DFT results

| Crystal | Symmetry | System | Method | Remark | Result | experiment |
|---|---|---|---|---|---|---|
| paramontroseite VO2 | Pnma | -2.4% biaxial strain in the (010) plane | SOGGA11 | - | calculated band gap 0.0 eV | unstrained VO2 (phase not stated): band gap = 0.67 eV (semiconducting state, below transition) |
| VAu3 | Pm-3m | ++−− spin pattern | PBEsol | - | density of states within about 0.4 eV of the Fermi level 1.254 states/eV per atom; largest spin moment on one atom 2.426 μB; energy relative to the parallel start 150.2 meV per V atom | - |
| CsMg4SbAs2 | P4/mmm | ε_biax = -1% in the (100) plane | PBEsol | - | hole mass (harmonic mean over directions) 0.483 m_e; energy relative to the unstrained cell 1.332 meV/atom; mean in-plane stress, positive in tension -0.634 GPa | - |
| SnWO5 | C2 | - | r2SCAN | - | hole mass (harmonic mean over directions) 3.120 m_e | - |
| ω-Ti | - | - | PET-OMat-S (machine-learned potential) | - | elastic constant C44 49.07 GPa; Poisson's ratio (Hill average) 0.252; longitudinal speed of sound in a polycrystal 6.400 km/s; transverse speed of sound in a polycrystal 3.685 km/s; elastic Debye temperature 472.5 K | C44 = 70.5 GPa (300 K, measured polycrystal stiffness); Ti (P63/mmc): longitudinal speed of sound = 6.1 km/s (isotropic), transverse speed of sound = 3125 m/s (298 K); Ti (hcp, P63/mmc): Poisson's ratio = 0.34; Ti (phase not stated): Debye temperature = 420 K (low temperature limit) |
| PtS2 | R-3m | P = 2 GPa | r²SCAN+D3(BJ) | - | volume 21 Å³ per atom | PtS2 (P-3m1) at ambient pressure: volume = 18.26 Å³/atom (diffraction) |
| Ru2PtAl4 | R-3m | - | HSE06 | - | bulk modulus 180 GPa | - |
| YPdAs2 | P4/nmm | - | HSE06 | - | calculated band gap 0.0 eV | - |
| LiNbO2 | P63/mmc | -3.6% axial strain in the [11-20] direction | LDA | - | calculated smallest direct gap 1.445 eV | - |
| TlCoF3 | P4/mmm | - | r2SCAN | - | density of states within about 0.4 eV of the Fermi level 0.721 states/eV per atom; largest spin moment on one atom 2.738 μB | - |
| CoRu2Ag | P4/mmm | - | BLYP+SOC | doubtful | net magnetic moment 0.2 μB per atom | - |
| MoPtCo6 | P4/mmm | - | PET-OMat-S (machine-learned potential) | - | lowest optical phonon at the zone centre (negative if imaginary) 120.5 cm⁻¹ | - |
| Ta7Ge | Pm-3 | - | PBEsol | - | bulk modulus 203 GPa | - |
| Zr4RuSi4 | C2/m | +1.2% shear strain between [010] and [001] | r2SCAN | - | calculated band gap 0.0 eV | - |
| Mn4AgC2As | P-6m2 | - | r2SCAN | - | elastic Debye temperature 426.4 K | - |
| Bi2Te3 | P-3m1 | +1% biaxial strain in the (0001) plane | HSE06+D3 | - | volume 36 Å³ per atom | unstrained Bi2Te3 (R-3m): volume = 33.87 Å³/atom (diffraction) |
| Gd2Pt5Si2 | P4/mmm | - | HSE06 | without LO-TO splitting | highest zone-center phonon frequency 412 cm⁻¹ | - |
| C6H8B2O4 | P-1 | ε_biax = +1.2% in the (010) plane | GW (G0W0 from r²SCAN) | - | calculated band gap 5.8 eV | - |
| CdPbSeTe | P4/nmm | at 1 GPa | r2SCAN | - | median energy of the optical transitions 2.616 eV | - |
| HgN3 | P21/c | P = 1 GPa | HSE06+D3 | - | calculated band gap 3.3 eV | - |
| PdGaF6 | C2/m | - | r²SCAN+rVV10 | - | formation energy -2.1 eV per atom | - |
| BiBr3 | P21/c | +0.5% axial strain in the [010] direction | PBE0@PBE | - | calculated band gap 4.1 eV | - |
| CrPd3 | I4/mmm | ε_biax = -0.8% in the (001) plane | r2SCAN | - | calculated band gap 0.0 eV | - |
| Hg2Zn5S4Se3 | R3m | - | PET-OMAD-S (machine-learned potential) | - | bulk modulus 63 GPa | - |
| OsRhPtNi | Pmmm | ε_biax = +2.4% in the (010) plane | PBEsol | - | volume 14 Å³ per atom | - |
| C4H20Cl6Ir2O6 | P-1 | -1.5% uniaxial strain along [100] | r²SCAN+D3(BJ) | - | calculated band gap 2.5 eV | - |
| Bi3RuMn2O9 | C2/m | - | BEEF-vdW | - | density of states within about 0.4 eV of the Fermi level 0.323 states/eV per atom; spin polarisation near the Fermi level -1.67 %; largest spin moment on one atom 3.641 μB | - |
| In3Ga3Al4P6Sb4 | Cm | - | PET-OMat-S (machine-learned potential) | - | volume 26 Å³ per atom | - |
| HfZrSnO6 | P3m1 | - | HSEsol | - | calculated smallest direct gap 4.573 eV | - |
| MgLi2SiS4 | I-42m | - | HSE06 | - | volume 20 Å³ per atom | - |
| FeGaO3 | P63/mmc | magnetic configuration: parallel | HSE06 | - | calculated band gap 3.1 eV | FeGaO3 (orthorhombic Pna21): band gap = 2.2 eV (powder, 300 K, UV-vis diffuse reflectance) |
| LaReIn5 | P4/mmm | - | LDA | - | calculated band gap 0.0 eV | - |